DFT results

The neutral V_{Sn} defect (site 2 of 2) in HgZn2Sn3P6 (P-4m2) (24 atoms per supercell) was studied in PBE, where its mean outward shift of the defect site's first shell of neighbours equals -0.076 Å and its largest shift of a host atom equals 0.167 Å. Within PBE+D3(BJ), the neutral In_{Ga} defect in ordered In0.5Ga0.5N (R3m) (28 atoms per supercell) is found to have a calculated widest gap near the Fermi level of 0.238 eV and a calculated gap between filled and empty levels of 0.232 eV. Experimentally, In0.5Ga0.5N (alloy, wurtzite, P63mc) has a band gap of 1.75 eV (film, 295 K, optical absorption). Within PBE0, Cd3Se2Te (Cmc2_1) is found to have a calculated widest gap near the Fermi level of 2.329 eV and a calculated gap between filled and empty levels of 2.329 eV. rhombohedral GeTe(11-20) (8.3 Å thick film) was studied in PBEsol, where its ionization energy equals 4.61 eV.